DFT results

Ba2YNbO6 in Fm-3m, on the lattice of Ba2ScNbO6; PET-OMat-S (machine-learned potential); lowest zone-centre optic mode frequency (negative when imaginary): -106.8 cm^-1
AgAlNiPt in #99; SevenNet-l3i5 (machine-learned potential) (remark: doubtful: it relaxed to a cell whose proportions differ from the given one's by over 8%); lowest zone-centre optic mode frequency (negative when imaginary): 78.97 cm^-1
Al2As5B2In4Sb3 in #5; PET-OMAD-S+D3(BJ) (machine-learned potential); lowest zone-centre optic mode frequency (negative when imaginary): 39.75 cm^-1
marcasite FeS2 in #58, +1.5% biaxial strain parallel to (001); DFT (PBE); lowest zone-centre optic mode frequency (negative when imaginary): 197.0 cm^-1
ordered PbZr0.5Ti0.5O3 in #25; rVV10+U; lowest zone-centre optic mode frequency (negative when imaginary): 47.65 cm^-1
Ba2FeMnO6 in #123; PET-OMat-S (machine-learned potential); lowest zone-centre optic mode frequency (negative when imaginary): 103.6 cm^-1
CN2Nb2Ta in #5; PET-MAD-S 1.6 (machine-learned potential); lowest zone-centre optic mode frequency (negative when imaginary): 215.9 cm^-1
ordered In0.5Ga0.5S0.25Se0.75 in #156, uniaxial [11-20] strain of -3%, laterally clamped; SevenNet-0+D3(BJ) (machine-learned potential); lowest zone-centre optic mode frequency (negative when imaginary): 15.96 cm^-1
ordered Sn0.25Si0.75C in #156, +3% biaxial strain parallel to (0001); DFT (PBEsol); lowest zone-centre optic mode frequency (negative when imaginary): 116.0 cm^-1; average high-frequency dielectric constant: 8.013
ordered In0.75Ga0.25P in #215; MACE-MPA-0+D3(BJ) (machine-learned potential); lowest zone-centre optic mode frequency (negative when imaginary): 65.56 cm^-1
S2Se2SnTi in #156; r2SCAN+rVV10; lowest zone-centre optic mode frequency (negative when imaginary): 25.43 cm^-1
orthorhombic SSn in #62, +2.4% (100) biaxial strain, out-of-plane dimension fixed; DFT-LDA; lowest zone-centre optic mode frequency (negative when imaginary): 44.66 cm^-1
2H-AlCuO2 in #194; DFT (PBEsol); lowest zone-centre optic mode frequency (negative when imaginary): 72.56 cm^-1; average high-frequency dielectric constant: 5.652; vs observed: AlCuO2 (R-3m): electronic permittivity = 5.1 (single crystal, in the basal plane, fit to refractive-index dispersion from interference fringes)
PbGe3Se2Te2 in C2/m; MACE-MPA-0 (machine-learned potential); lowest zone-centre optic mode frequency (negative when imaginary): -72.58 cm^-1
ordered In0.25Ga0.75As0.5Sb0.5 in #35; DFT (PBE); lowest zone-centre optic mode frequency (negative when imaginary): 50.35 cm^-1
zinc blende AlP, -0.5% biaxial strain parallel to (110); DFT (PBEsol); lowest zone-centre optic mode frequency (negative when imaginary): 436.8 cm^-1; average high-frequency dielectric constant: 8.313; orientationally averaged refractive index in the long-wavelength limit: 2.883; vs observed: unstrained AlP (F-43m): electronic permittivity = 7.54, refractive index = 3.03 (near the band gap wavelength)
CGeSi4 in #44; GFN1-xTB (tight binding); lowest zone-centre optic mode frequency (negative when imaginary): 104.8 cm^-1
Co2Ni2Pt3Ru in #99; MACE-MPA-0 (machine-learned potential); lowest zone-centre optic mode frequency (negative when imaginary): 57.61 cm^-1
AuCuSn2 in #164, uniaxially strained by -3.6% along [0001]; DFT (PBEsol); lowest zone-centre optic mode frequency (negative when imaginary): 77.31 cm^-1
La2O7Si2 in #11; DFT (PBEsol); lowest zone-centre optic mode frequency (negative when imaginary): 59.77 cm^-1; average high-frequency dielectric constant: 3.384; orientationally averaged refractive index in the long-wavelength limit: 1.840; vs observed: La2O7Si2 (phase not stated): refractive index = 1.752 (at 589 nm, least principal value)
ordered GaTe0.5Se0.5, free-standing 2D crystal, +4.5% uniaxial strain along the shortest lattice vector, other dimensions fixed; PET-OMat-S+D3(BJ) (machine-learned potential); lowest zone-centre optic mode frequency (negative when imaginary): 45.60 cm^-1
ordered Ge0.5Si0.5O2 in #65, uniaxially strained by +0.75% along [100]; DFT (PBEsol); lowest zone-centre optic mode frequency (negative when imaginary): 183.8 cm^-1; average high-frequency dielectric constant: 3.893
GeTeZr in #129, uniaxially strained by -1.2% along [001]; PBE+D3(BJ); lowest zone-centre optic mode frequency (negative when imaginary): 94.74 cm^-1
TiMoSi2 in Pmm2; DFT-LDA; lowest zone-centre optic mode frequency (negative when imaginary): 186.0 cm^-1